First-principles data

In experiments on VYO3 (Pnma), the ordered moment is 1.72 μB (low-temperature perovskite phase (below 75 K), single crystal, for V, neutron diffraction magnetic refinement). We ran DFT-PBE on VYO3 in Pnma and found that its maximum local moment m_max is 1.47 Bohr magnetons, its saturation magnetization is 0.41 T, its magnitude of the spin polarisation of the Fermi-level density of states is 100 % and its energetic preference for ferromagnetism over the lowest-lying alternative ordering is 10 meV per magnetic atom. When TlV2O5 in P4/n is calculated with DFT-r2SCAN, the theoretical band gap is 1.28 eV. We ran an optimally tuned hybrid (PBE-based) on ScAlO6H6 in R-3 and found that its theoretical energy difference ΔEg between the smallest direct and fundamental band gaps using the optimally tuned (OT) hybrid is 0.20 eV, its tuned short-range exact-exchange mixing parameter is 35.6 % and its WF spread Ω for the orbital used to tune the hybrid is 1.87 Å². When Al2Mn7O10 in C2 is calculated with r²SCAN+U, the maximum local moment m_max is 4.01 Bohr magnetons, the saturation magnetization is 0.00 T and the energetic preference for ferromagnetism over the lowest-lying alternative ordering is -139 meV per magnetic atom. We ran G₀W₀@r²SCAN, before the exciton on BaHCl in P4/nmm and found that its theoretical QP gap Eg (G₀W₀, no e–h interaction) is 5.75 eV. We ran DFT-r2SCAN on Cu2TiMg in P4/mmm and found that its net magnetic moment μ is 0.15 Bohr magnetons per atom. When AlTa2C MAX phase in P63/mmc is calculated with DFT-r2SCAN, the V/N is 14.3 Å3/atom. When AlIrCe in Pnma is calculated with DFT-r2SCAN, the maximum local moment m_max is 0.56 Bohr magnetons, the saturation magnetization is 0.00 T, the magnitude of the spin polarisation of the Fermi-level density of states is 0.0 % and the energetic preference for ferromagnetism over the lowest-lying alternative ordering is -5 meV per magnetic atom. When double perovskite Cs2BiInBr6 in Fm-3m is calculated with DFT-HSE06, the theoretical minimum direct band gap is 1.02 eV. When PdClF in Pc is calculated with r²SCAN+rVV10, the net magnetic moment μ is 0.00 Bohr magnetons per atom. When BiPbPd3S2 in R-3m is calculated with DFT-r2SCAN, the net magnetic moment μ is 0.00 Bohr magnetons per atom. When Cs2NaLaAs2 in P-4m2 is calculated with DFT-r2SCAN, the formation energy is -0.94 eV/atom. We ran DFT-r2SCAN on Ru2ReB5 in P-6m2 and found that its Ru d-band centre (occupied states only) is -3.92 eV. We ran DFT-r2SCAN on IrYSbO in P4/nmm and found that its calculated density is 9.47 g cm⁻³, its formation energy with respect to competing phases is 154 meV atom⁻¹, its cohesive energy of the solid is 5.99 eV/atom and its density of states at the Fermi energy is 0.31 per eV per atom. We ran DFT-r2SCAN on Fe3Tl2NaO6 in P1 and found that its maximum local moment m_max is 3.54 Bohr magnetons, its saturation magnetization is 0.00 T and its energetic preference for ferromagnetism over the lowest-lying alternative ordering is -376 meV per magnetic atom. We ran r²SCAN+rVV10 on TiRbF4 in Pmma and found that its V/N is 15.8 Å3/atom. When AlSeI in P21/m is calculated with r²SCAN+rVV10, the net magnetic moment μ is 0.00 Bohr magnetons per atom. When Hf2Lu4O7N2 in C2/m is calculated with DFT-r2SCAN, the formation energy is -3.31 eV/atom. Experimentally, CdTi (P4/nmm) has a volume of 18.88 Å³/atom (diffraction). We ran DFT-r2SCAN on CdTi in Pm-3m (nonmagnetic calculation) and found that its V/N is 18.5 Å3/atom. We ran DFT-r2SCAN on SnTi3H2 in P42/mmc and found that its calculated density is 5.79 g cm⁻³, its formation energy with respect to competing phases is 5 meV atom⁻¹, its cohesive energy of the solid is 4.14 eV/atom and its density of states at the Fermi energy is 0.66 per eV per atom. Measurements on Ni2Ge (Pnma) find a formation enthalpy of -26.3 kcal/mol (298 K). When orthorhombic Ni2Ge (nonmagnetic calculation) is calculated with DFT-r2SCAN, the formation energy is -0.26 eV/atom. When Fe2HgSe4 in I-4 is calculated with r²SCAN+rVV10, the maximum local moment m_max is 3.43 Bohr magnetons, the saturation magnetization is 0.00 T and the energetic preference for ferromagnetism over the lowest-lying alternative ordering is -483 meV per magnetic atom. We ran DFT-r2SCAN on Al3Pd2La in Cmcm and found that its formation energy is -0.84 eV/atom. When In3AuSr in I4mm is calculated with DFT-r2SCAN, the formation energy is -0.56 eV/atom. We ran DFT-r2SCAN on Cs2CoMnS4 in C2/c and found that its calculated density is 3.62 g cm⁻³, its formation energy with respect to competing phases is -17 meV atom⁻¹ and its cohesive energy of the solid is 3.70 eV/atom. When GeNBr in Pca21 is calculated with rev-vdW-DF2, the formation energy is -0.30 eV/atom. We ran DFT-PBE on NiV2O6 in P-31m and found that its calculated density is 4.81 g cm⁻³, its formation energy with respect to competing phases is 126 meV atom⁻¹ and its cohesive energy of the solid is 5.67 eV/atom. When InTeCl in P21/c is calculated with DD-RSH-CAM with spin-orbit coupling, the theoretical band gap is 2.87 eV. When NbKTeO6 in Pnma is calculated with r²SCANh, the formation energy is -2.04 eV/atom. We ran r²SCAN+rVV10 on CF2 in Pnma and found that its modulus of rigidity is 17 GPa and its Young modulus is 42 GPa. We ran DFT-r2SCAN on NaCl-type PaC and found that its modulus of rigidity is 85 GPa and its Young modulus is 220 GPa. When Sn3Ir3Sc2 in P63/mcm is calculated with DFT-PBE, the formation energy is -0.55 eV/atom.